| crystal | symmetry | system | method | remark | volume [Å³/atom] | measured |
|---|---|---|---|---|---|---|
| Sn4Ge2Se3Te3 | P2/m | - | r2SCAN | - | 27.8 | - |
| chalcopyrite AgAlSe2 | I-42d | -0.8% uniaxial strain along [110] | PBEsol | - | 24.0 | unstrained AgAlSe2 (I-42d): volume = 23.83 Å³/atom (diffraction) |
| ZnPtO3 | Cmmm | - | r2SCAN | - | 11.2 | - |
| Fe5Ge2 | Ibam | ε_biax = -2% in the (001) plane | r2SCAN | doubtful: it relaxed to a cell whose proportions differ from the given one's by over 8% | 12.6 | - |
| ZrNiGa | P6_3/mmc | - | optB88-vdW | - | 16.0 | - |
| FeAsSe | P2_1/c | - | r2SCAN | - | 15.7 | - |
| Ti3Sn | Pm-3m | - | vdW-DF2 | - | 19.0 | - |
| TiSiP | P4/nmm | - | SevenNet-l3i5 (machine-learned potential) | - | 14.9 | - |
| LiZrNiIn | F-43m | - | SG4 | - | 15.5 | - |
| ReMn2Ga | Fm-3m | - | r2SCAN+rVV10 | - | 12.1 | - |
| MgPd2Ag | P4/mmm | - | optB88-vdW | - | 16.3 | - |
| Sr2CuZn2Sb3 | P6_3/mmc | at 0.5 gigapascals | MACE-MPA-0+D3(BJ) (machine-learned potential) | - | 25.6 | - |
| Hf4AlC2Se | P-6m2 | - | SG4 | - | 15.8 | - |
| wolframite-type indium orthovanadate | - | ε_biax = +0.8% in the (001) plane | r2SCAN | - | 11.1 | unstrained InVO4 (Cmcm): volume = 13.53 Å³/atom (diffraction) |
| Hf3Zr3RuSb2 | P-62m | - | PET-MAD-S 1.6 (machine-learned potential) | - | 21.4 | - |
| platinum disulphide | R-3m | at 2 gigapascals | SevenNet-l3i5+D3(BJ) (machine-learned potential) | - | 20.1 | PtS2 (P-3m1) at ambient pressure: volume = 18.26 Å³/atom (diffraction) |